DFT results

formula	space group	theory	volume [Å^3/atom]	observed
Y<sub>8</sub>Ge<sub>3</sub>Se<sub>5</sub>	R-3m	PET-OMat-S (machine-learned potential)	24.9	-
Sn<sub>3</sub>Cu<sub>2</sub>Zn<sub>2</sub>SiP<sub>8</sub>	C2	PET-MAD-S 1.6 (machine-learned potential)	21.0	-
TiVO4	P212121	MACE-MPA-0 (machine-learned potential)	11.0	-
LaPtPdGa2	P4/nmm	PBEsol	19.1	-
GaZn<sub>4</sub>Ba<sub>5</sub>	P4/mmm	MACE-MPA-0 (machine-learned potential)	34.6	-
CoPtNi5	R3m	EAM (force field)	11.5	-
HgInPS	Cm	r2SCAN	25.9	-
Sc6GeTe3S2	C2	r2SCAN	22.1	-
In<sub>2</sub>AuPdZr<sub>2</sub>Mg<sub>2</sub>	P-4m2	SOGGA	19.2	-
RhCrV<sub>2</sub>Ta<sub>2</sub>	Pm	PBEsol	14.3	-
ordered ZnS<sub>0.6</sub>Se<sub>0.4</sub>	C2	Stillinger-Weber (force field)	21.2	-
Au<sub>3</sub>CuZrLi	R3m	PBEsol	17.3	-
NiCoRu	C2/m	PBEsol	11.4	-
AgLaSi	Cmcm	PET-OMAD-S (machine-learned potential)	22.4	-
V4Mo3	R-3m	r2SCAN+SOC	14.2	-
NiHf<sub>8</sub>Ge<sub>3</sub>	P422	r2SCAN	18.8	-
CdZn<sub>3</sub>Mg<sub>4</sub>S<sub>8</sub>	P1	HSE06	21.9	-
Zn₄SSeTe₂	Amm2, No. 38	Stillinger-Weber (force field)	24.9	-
BiPd<sub>6</sub>Sc	P4/mmm	MACE-MPA-0 (machine-learned potential)	17.0	-
Hg<sub>3</sub>SnS<sub>4</sub>	I-42m	HSE06	27.9	-
hafnium silicate	I4<sub>1</sub>md	PBEsol	10.1	HfSiO4 (I41/amd): volume 10.73 Å³/atom (diffraction)
Sn<sub>2</sub>YLa	Pm	HSE06	29.7	-
Cu<sub>4</sub>Zr<sub>6</sub>ScY	I4mm	r2SCAN	19.9	-
Sc<sub>6</sub>As<sub>3</sub>Sb<sub>2</sub>Bi	C2/m	r2SCAN	23.2	-
BaZnSn	Cmc21	SevenNet-l3i5 (machine-learned potential)	32.5	BaZnSn (P63/mmc): volume 31.37 Å³/atom (diffraction)
HfZrTiS6	Cm	HSE06+D3	21.8	-
WNbTa<sub>5</sub>	Cm	r2SCAN	17.7	-
Al<sub>5</sub>AgCo	Cm	MACE-MPA-0 (machine-learned potential)	15.3	-
HfTi2TaS2Te5Se	Pm	rVV10	26.5	-
SnCo<sub>4</sub>Hf<sub>8</sub>Sb<sub>3</sub>	Cm	PBEsol	18.8	-
CuPdSr<sub>3</sub>	P2<sub>1</sub>/m	PBEsol	31.7	-
HgInAg<sub>6</sub>Mg<sub>4</sub>	P2/m	HSE06	18.7	-